DFT results

CrIn2SbO8 [Cmmm] by SevenNet-0 (machine-learned potential) => mean atomic volume 12.3 Å^3/atom
InAl2As3 [Pmn21] by r2SCAN meta-GGA => formation enthalpy -0.54 eV atom⁻¹
ZnPbF6 [R-3] by DFT (PBEsol) => mean atomic volume 14.3 Å^3/atom [experimental value: volume 13.86 Å³/atom (diffraction)]
CuF3 [R-3c], (10-10) biaxial strain, ε = -1.2% by r2SCAN meta-GGA => frequency of the lowest Γ-point optical mode (negative values denote imaginary frequencies) 104.3 1/cm